First-principles data

vdW-DF3-opt1 run on Cs2Ag2HfSe4 [C222] (remark: doubtful: it includes the strain energy of another functional's geometry) finished: E_form = -1.0 eV per atom
SCAN run on WZrS2Se2 [P3m1] (remark: doubtful: it includes the strain energy of another functional's geometry) finished: E_form = -1.0 eV per atom
DFT (r2SCAN) run on TiCo3Pt5 [Imm2] finished: net magnetic moment μ = 0.7 μ_B/atom
HSE12s run on TaNb2W4Ti [R-3m] finished: calculated band gap = 0.0 eV
hybrid DFT (HSE06) run on wurtzite ZnSe [P6_3mc], +3% [11-20] uniaxial strain finished: V/N = 23 A^3/atom; vs lab value: unstrained ZnSe (P63mc): volume = 22.39 Å³/atom (diffraction)
rev-vdW-DF2 run on MnSTe [P-6m2] (remark: not the ground state; doubtful: it relaxed to a cell whose proportions differ from the given one's by over 8%) finished: E_form = -0.3 eV per atom
DFT (PBEsol) run on ScV2B6 [P63/mmc] finished: E_form = -0.8 eV per atom
SevenNet-l3i5 (machine-learned potential) run on MgBe2Zn3Te6 [P3m1] finished: V/N = 28 A^3/atom
DFT (r2SCAN) run on CdPtSn [F-43m], in the unit cell of MgPtSn finished: mean nearest-neighbor separation = 2.727 angstrom, mean distance between the cadmium site and the 4 closest atoms = 2.727 angstrom
DFT (r2SCAN) run on CaOF [C2/m], (001) biaxial strain, ε = +2.4% finished: E_strain = 6.615 meV/atom, mean in-plane normal stress in the tension-positive convention = 3.283 GPa
mTASK run on MgC2 [P4_2/mnm] finished: calculated direct band gap = 3.915 eV
SCAN+rVV10 run on Ag2YAsO4 [P2/m], in the unit cell of Na2YAsO4 finished: average DOS within approximately ±0.2 eV of the Fermi level = 0.030 states/eV per atom
hybrid DFT (HSE06) run on K3MnCl5 [I4/mcm] finished: calculated band gap = 5.3 eV
CHGNet 0.3.0 (machine-learned potential) run on NiVF6 [R-3] (remark: not the ground state) finished: bulk modulus B = 21 GPa
r2SCAN+D3(BJ) run on POF [P21], +3.6% uniaxial strain along [001] finished: calculated direct band gap = 4.467 eV
rMS-RPBEl run on AgSn2InTe4 [P2/m], under biaxial strain of +3% in the (100) plane, other dimensions fixed finished: calculated band gap = 0.0 eV
hybrid DFT (HSE06) run on Sr3MoO6 [C2/m], -2.25% [010] uniaxial strain finished: calculated band gap = 3.7 eV
hybrid DFT (HSE06) run on Mn2Al3Ga3 [P2/m] finished: net magnetic moment μ = 0.8 μ_B/atom
PET-OMat-S (machine-learned potential) run on Ni2Pd4Au3In3 [P3m1] (remark: without LO-TO splitting) finished: maximum zone-center phonon frequency (no LO-TO splitting) = 191 cm^-1
MACE-MPA-0 (machine-learned potential) run on UGeS [P4/nmm] finished: V/N = 20 A^3/atom; vs lab value: volume = 20.11 Å³/atom (diffraction)
DFT (r2SCAN) run on HfSc3Zn2Al6 [R3m] finished: lattice parameter a = 5.317 angstrom, c = 25.49 angstrom, calculated density = 4.837 g/cc, mean nearest-neighbor separation = 2.760 angstrom
r2SCAN+SOC run on Nb10Mo [C2/m] finished: average DOS within approximately ±0.4 eV of the Fermi level = 1.258 states/eV per atom
MACE-MPA-0 (machine-learned potential) run on Ba2PrRuO6 [P4/mmm], P4/mmm order with 67% unlike pairs finished: energy relative to the Fm-3m ordering = 99.81 meV/atom
MACE-MPA-0 (machine-learned potential) run on WNi4Al [F-43m], in the unit cell of WMn4Al finished: shear modulus (VRH average) = 69.40 GPa, isotropic Young's modulus in the Voigt–Reuss–Hill (VRH) scheme = 185.2 GPa, elastic stiffness coefficient c11 = 253.8 GPa, elastic stiffness coefficient c12 = 152.1 GPa, elastic stiffness coefficient c44 = 85.44 GPa, VRH Poisson's ratio = 0.334